DFT results

Compound, Space group, Case, Method, Remark, V/N [Å³/atom], measured
Ba₂BiTaS₆, R3̄, -, PBE, -, 27, -
GaAlNAs, Pmm2, -, MACE-MPA-0 (machine-learned potential), doubtful: it relaxed to a cell whose proportions differ from the given one's by over 8%, 16, -
cuprite (Cu₂O), -, -, PBEsol, -, 13, volume 12.96 Å³/atom (diffraction)
Ga₃Al₃AsP₅, P1, under an applied pressure of 2 GPa, SevenNet-l3i5 (machine-learned potential), -, 21, -
ordered Si₀.₅Ge₂.₅P₄, Pm, -, PBE, -, 23, -
YSc₃Al₂N₆, Cm, -, rev-vdW-DF2, -, 11, -
w-BN, P63mc, -, PBE, -, 6, BN (F-43m): volume 5.91 Å³/atom (diffraction)
MoAsI, R3m, -, LDA, -, 21, -
Cs₂SeBr₆, Fm3̄m, -, LDA, -, 31, -
chalcopyrite AgGaSe₂, -, -, PET-OMAD-S (machine-learned potential), -, 24, volume 24.42 Å³/atom (diffraction)
ScIrSb, P6̄2m, -, LDA, -, 18, -
Co₂ZrSnH₆, Amm2, -1.6% equibiaxial strain in (001), PBEsol, -, 8, -
Cd₅ZnS₆, P3m1, -1% equibiaxial strain in (0001), Stillinger-Weber (force field), -, 24, -
Si₂CO₆, C222, -, PBEsol, -, 12, -
GaAlSe₃, C2/m, -, SevenNet-0 (machine-learned potential), -, 23, -
tetrataenite (NiFe), -, +2% equibiaxial strain in (110), MEAM (force field), -, 12, unstrained NiFe (P4/mmm): volume 11.49 Å³/atom (diffraction)
CoRuGeSi, P4mm, -3% biaxial strain in the (110) plane, PBEsol, -, 12, -
MnZn₃, P4/mmm, -, PBEsol, -, 13, MnZn3 (Pm-3m): volume 14.38 Å³/atom (diffraction)
AgTaO₃, R3c, -, PBEsol, -, 12, volume 12.10 Å³/atom (diffraction)
zinc blende ZnS, -, -1% uniaxial strain parallel to [110], PBE+D3(BJ), -, 19, unstrained ZnS (F-43m): volume 19.78 Å³/atom (diffraction)
ordered Zr₀.₂₅Hf₀.₇₅Si, Pmmm, -, PET-MAD-S 1.6 (machine-learned potential), -, 18, -
CeIr₅, P6/mmm, -, r²SCAN+SOC, -, 17, volume 17.43 Å³/atom (diffraction)
wurtzite GaN, P63mc, -, PBEsol, -, 11, volume 11.52 Å³/atom (diffraction)
Cd4SSe2Te, Pm, +1% biaxial strain in the (001) plane, Stillinger-Weber (force field), -, 29, -
ordered PbZr₀.₅Ti₀.₅O₃, R3m, -, r2SCAN, -, 14, -
Al₅BP₆, Cm, -, PBEsol, -, 19, -
CoHgPb₄, I422, -, PBEsol, -, 24, -
MgCu2-type ScAl₂, -, -, LDA, -, 17, -
SrMg2CO, P3m1, -2.4% biaxial strain in the (10-10) plane, SevenNet-0 (machine-learned potential), -, 15, -
Cd₂SnZnO₄, Pm, -2.4% equibiaxial strain in (001), MACE-MPA-0+D3(BJ) (machine-learned potential), -, 15, -
Ni2GeSi, P21/m, -2.4% uniaxial strain along [100], PBEsol, -, 12, -
ZrSi, Cmmm, -, optB88-vdW, -, 19, ZrSi (Cmcm): volume 17.49 Å³/atom (diffraction)